First-principles data

We ran r²SCAN, of the electrons alone, at long wavelengths on P4 Pd1 S5 [P4₂/mnm] and found that its optical birefringence is 0.203 and its index of refraction (n) is 2.542.
When BaCN2 [I4/mcm] is calculated with G0W0@r²SCAN (with r²SCAN's spin-orbit coupling added), the theoretical spin-orbit-corrected G0W0 minimum direct gap is 4.84 eV and the theoretical ΔEg (direct minus fundamental, SOC-corrected G0W0) is 0.16 eV.
We ran HSE06 hybrid DFT on Br2 Pd1 Pt1 Se1 [Cm] and found that its theoretical energy band gap is 1.6 eV.
We ran r²SCAN+U on F5 Mn2 [P1̄] and found that its theoretical density is 3.65 g/cm3 and its energy relative to the most stable decomposition products is -5 meV per atom. As measured, F5 Mn2 (phase not stated) has a density of 3.86 g/cm³ (powder, directly measured, not X-ray).
We ran r2SCAN meta-GGA on Mo1 O7 Si2 [C2] and found that its theoretical density is 2.81 g/cm3, its energy relative to the most stable decomposition products is 61 meV per atom and its atomization energy per atom is 6.06 eV/atom.
We ran r2SCAN meta-GGA on B6 O13 Zn4 [I4̄3m] and found that its net spin moment is 0.0 μB/atom.
We ran r2SCAN meta-GGA on LiYPd [P-62m] and found that its theoretical density is 5.57 g/cm3, its atomization energy per atom is 3.85 eV/atom and its density of states at the Fermi level is 0.632 per eV per atom.
We ran r2SCAN meta-GGA on Al1 Li1 Zn1 [Imma] and found that its atomic volume is 16 A^3/atom.
When H2 Na1 Pd3 [Cmmm] is calculated with isotropic Eliashberg theory in PBEsol, the superconducting transition temperature from isotropic Eliashberg theory is 2.5 K.
We ran r²SCAN+rVV10 on cubic CsHgCl3 [Pm-3m] and found that its net spin moment is 0.0 μB/atom.
When B2 Nd1 Os2 [Fddd] is calculated with r2SCAN meta-GGA (remark: 4f moments left out), the net spin moment is 0.0 μB/atom.
When I6 Li2 Te1 [R3̄] is calculated with r²SCAN+rVV10, the ΔEf is -0.7 eV/atom.
We ran r²SCAN with spin-orbit coupling on 1T-SnSe₂ [P3̄m1] and found that its E_inv (r2SCAN, negative for inverted bands) is 1.50 eV.
We ran r2SCAN meta-GGA on Li6 S11 Zr4 [P1̄] and found that its energy relative to the most stable decomposition products is 38 meV per atom.
We ran r²SCAN+rVV10 on Ge1 Hg1 Se4 Sr1 [Ama2] and found that its atomic volume is 28 A^3/atom. Experiment gives it a volume of 27.61 Å³/atom (293 K, diffraction).
We ran r2SCAN meta-GGA on ZrRu2C [R-3m] and found that its ΔEf is 0.6 eV/atom.